DFT results

[rev-vdW-DF2] alpha-PbO [P4/nmm, tetragonal]: volume per atom = 20 Å³/atom; vs expt.: volume 19.83 Å³/atom (295 K, diffraction)
[PBEsol] thortveitite-type Cd2V2O7: volume per atom = 14 Å³/atom; vs expt.: Cd2V2O7 (P-1): volume 12.79 Å³/atom (296 K, diffraction)
[MS2] SnSiGe2O8 [P-1, triclinic]: volume per atom = 10 Å³/atom
[PET-MAD-S 1.6 (machine-learned potential)] ThCr2Si2-type BaRh2As2, +1% [100] uniaxial strain: volume per atom = 22 Å³/atom
[LDA] Li8GeO6 [P63cm]: volume per atom = 9 Å³/atom; vs expt.: volume 9.37 Å³/atom (diffraction)
[PBE+U] GdAu4Si2 [P4_2/mmc, tetragonal]: volume per atom = 19 Å³/atom
[PBE+D3(BJ)] hcp Cu, -0.8% (0001) biaxial strain: volume per atom = 11 Å³/atom; vs expt.: unstrained Cu (Fm-3m): volume 11.81 Å³/atom (diffraction)
[PET-OMat-S (machine-learned potential)] HfAg5 [F-43m, cubic], under 10 GPa: volume per atom = 17 Å³/atom